{"formula": "cubic F₂Sr", "xc": "HSEsol", "bulk modulus B [GPa]": 77, "observed": "bulk modulus 70 GPa (cubic, polycrystal, 293 K)"}
{"formula": "LuMnO₃", "sg": "P6₃cm, hexagonal", "xc": "r²SCAN", "bulk modulus B [GPa]": 177}
{"formula": "body-centered tetragonal NbO₂", "sg": "I4₁/a, tetragonal", "xc": "r²SCANh", "bulk modulus B [GPa]": 245, "observed": "bulk modulus 236 GPa (distorted rutile (alpha), single crystal, ultrasonic measurements)"}
{"formula": "wurtzite CdS", "sg": "P6₃mc, hexagonal", "xc": "r²SCAN", "bulk modulus B [GPa]": 60, "observed": "bulk modulus 61.5 GPa"}